DFT results

(001) ErTiSi surface (space group No. 129) by RPBE => Ead of H using RPBE -0.22 eV, OH adsorption energy using the revised PBE functional of Hammer, Hansen and Nørskov -1.498 eV, RPBE adsorption energy difference ΔE_H − ΔE_OH 1.28 eV
ZrNiSi₂ (space group No. 63) by r2SCAN => cell volume per atom 14.5 A^3/atom
PtSi₂₉N₄₀ (space group No. 1) by r2SCAN => cell volume per atom 10.5 A^3/atom
RhPtBeZn (space group F-43m), (210) surface by r2SCAN => surface energy σ 2.14 J m-2
Pd₁₅WSe₃₂ (space group No. 2) by r2SCAN => maximum on-site magnetic moment 1.40 μ_B, saturation magnetization 0.00 T, Fermi-level spin polarization magnitude 0.00 %, energy gain of the FM state over the most stable alternative spin configuration -5 meV per magnetic atom
Ti₃Zn₃C (space group No. 227) by r2SCAN (remark: with most of the surface rearranged) => particle elongation (Gibbs–Wulff construction) 1, equilibrium morphology flatness 1, Wulff-shape surface energy Σγ_hkl A_hkl/ΣA_hkl 2.048 J m-2, formation energy of a 5 nm nanoparticle -0.304 eV atom⁻¹, Wulff crystal sphericity 0.96
Ta₅Si₃B (space group No. 193) by r2SCAN => crystal density 12.69 g/cm3, cohesive energy 7.34 eV atom⁻¹, N(EF) 0.393 per eV per atom
ilmenite-type NaBiO₃ by G₀W₀@r²SCAN => computed Eg^G₀W₀ 3.03 eV [experiment: band gap 2.53 eV]
Sc₅Si₂Sb₂ (space group No. 64) by r2SCAN => crystal density 4.50 g/cm3, energy relative to the most stable decomposition products -27 meV atom⁻¹, cohesive energy 4.82 eV atom⁻¹, N(EF) 0.72 per eV per atom
Ti₂TcRh (space group No. 225) by r2SCAN => crystal density 8.41 g/cm3, energy relative to the most stable decomposition products -44 meV atom⁻¹, cohesive energy 6.06 eV atom⁻¹, N(EF) 0.28 per eV per atom
(213̄1) La₃RhO₆ surface (space group No. 148) by r2SCAN (remark: may be polar) => surface energy σ 1.01 J m-2
CoNbO₄ (space group No. 12) by r2SCAN => crystal density 5.10 g/cm3, energy relative to the most stable decomposition products 38 meV atom⁻¹, cohesive energy 5.95 eV atom⁻¹
Zn₂TaN₃ (space group No. 36), ion: Li, by: interstitial, directions: 1 by HSE06 (on a learned potential's structures, which DFT didn't relax again where its forces were small, with any size correction from that potential's own relaxations, and in HSE06's lattice) => HSE06 diffusion barrier for interstitial lithium along the most favourable path 0.622 eV
spinel CdSc₂Se₄ by HSE06 => ΔEf -1.61 eV atom⁻¹
rock-salt MgO by r²SCAN+U => cell volume per atom 9.3 A^3/atom [experiment: volume 9.35 Å³/atom (300 K, diffraction)]
Ba2YAg5S6 (space group C2/m) by r2SCAN => crystal density 5.58 g/cm3, energy relative to the most stable decomposition products -11 meV atom⁻¹, cohesive energy 4.11 eV atom⁻¹